DFT results

Compound	Space group	Case	Method	Remark	Result	experimental value
Au2ZnSiO4	P-3m1	-	PBE+D3	doubtful	D(E) averaged from about 0.4 eV below to about 0.4 eV above EF 0.551 states/eV per atom	-
Tl6TaNbSe8	P-43m	-	DFT-r2SCAN	doubtful: it includes the strain energy of another functional's geometry	enthalpy of formation -0.7 eV/atom	-
ilmenite-type LiNbO3 (0001)	-	4.7 Å thick layer	PBE+D2	-	electron affinity χ 2.5 eV	LiNbO3 (R3c): electron affinity 1.5 eV
ZnSnO3	C2/m	-	DFT-PBE	doubtful	static dielectric constant 14	-
ordered Ga0.5Al1.5S3 (010)	Cm	5.4 Å thick layer	HSE06@PBE	-	calculated min. direct gap 2.866 eV	-
CeLaTe6	Amm2	2D sheet, layer count 1	DFT (LDA)	-	net magnetic moment μ 0.1 μ_B/atom	-
1T-TaS2	P-3m1	-	DFT-r2SCAN	-	D(E) averaged from about 0.4 eV below to about 0.4 eV above EF 0.468 states/eV per atom	-
ZrTi2TaSi8	Pmm2	-	MACE-MPA-0 (machine-learned potential)	-	enthalpy of formation -0.5 eV/atom	-
La3Si3Sb	P-6m2	-	DFT (LDA)	-	D(E) averaged from about 0.4 eV below to about 0.4 eV above EF 0.524 states/eV per atom	-
PbSnI6	R3	2D sheet, N = 2 layers	r²SCAN+D3(BJ)	-	mean nearest-neighbor separation 2.930 angstrom; z_max − z_min of the atomic positions 10.18 angstrom; average layer spacing d_avg 6.729 angstrom	-
CrSiTe3	R-3	Al(Si), 1 of 6 replaced	DFT (LDA)	doubtful: the moment doesn't fit the electron count, so bands are partly filled on this k-mesh	net spin magnetization integrated over the cell 17.96 Bohr magnetons; highest spin magnetic moment among all atomic sites 3.517 Bohr magnetons	-
rock-salt GaN	Fm-3m	(001) surface, 6.4 Å film	r²SCAN+D3(BJ)	-	WF 4.9 eV	GaN (P63mc): work function 4.1 eV
ordered Mg0.5Zn0.5O (100)	Pmn21	8.2 Å thick layer	HSE06@PBE	-	calculated min. direct gap 3.943 eV	Mg0.5Zn0.5O (alloy, P63mc): band gap 4.5 eV (film)
Mn2Pt3Ni3	P4mm	Ni(Mn) (q = 0) (next to 8 Ni and 4 Pt), 32-atom cell, chemical potentials of the pure elements	MACE-MPA-0 (machine-learned potential)	-	formation enthalpy 0.9 eV	-
KScO2 (11-20)	R-3m	8.0 Å thick layer	DFT (LDA)	-	electron affinity χ 1.4 eV	-
SrPt2	Fd-3m	Ba(Sr), 1 of 8 replaced	DFT-r2SCAN	-	D(E) averaged from about 0.4 eV below to about 0.4 eV above EF 0.521 states/eV per atom	-
BaCu3Ga4	P4/mmm	-	vdW-DF-cx	-	D(E) averaged from about 0.4 eV below to about 0.4 eV above EF 0.447 states/eV per atom	-
Ta2N (110)	I41/amd	4.6 Å thick layer	optB86b-vdW	-	D(E) averaged from about 0.2 eV below to about 0.2 eV above EF 0.828 states/eV per atom	-
IrTe2 (010)	C2/m	6.0 Å thick layer	DFT-r2SCAN	-	D(E) averaged from about 0.2 eV below to about 0.2 eV above EF 0.548 states/eV per atom	-
TaW2MoSe8	Pmm2	V(W) (q = 0) (site 1 of 2), 24-atom cell, chemical potentials of the pure elements	DFT-PBE	doubtful: it includes the strain energy of another functional's geometry	formation enthalpy 2.9 eV	-
C14 Laves phase TaCo2	-	Ru(Co) (site 2 of 2), 1 of 24 replaced	DFT-PBE	doubtful	net spin magnetization integrated over the cell 5.434 Bohr magnetons	-
WMo6C7	P-6m2	vanadium substituting for Mo (site 1 of 3), 5.56% V substitution	DFT-r2SCAN	-	a 2.911 angstrom; length of lattice vector c 19.72 angstrom; mean distance between the dopant and its 6 nearest neighbours 2.174 angstrom; relative change in volume per atom -0.505 %	-
ScPO4	I-4	Pb substituting for Sc, 1 in 4	revPBE	-	net spin magnetization integrated over the cell 1 Bohr magnetons; highest spin magnetic moment among all atomic sites 0.149 Bohr magnetons	-
ordered PbS0.5Se0.5	P4/mmm	Se(Pb) (q = 0) (next to 4 S and 2 Se), 32-atom cell, chemical potentials of the pure elements	DFT-PBEsol	-	formation enthalpy 2.7 eV	-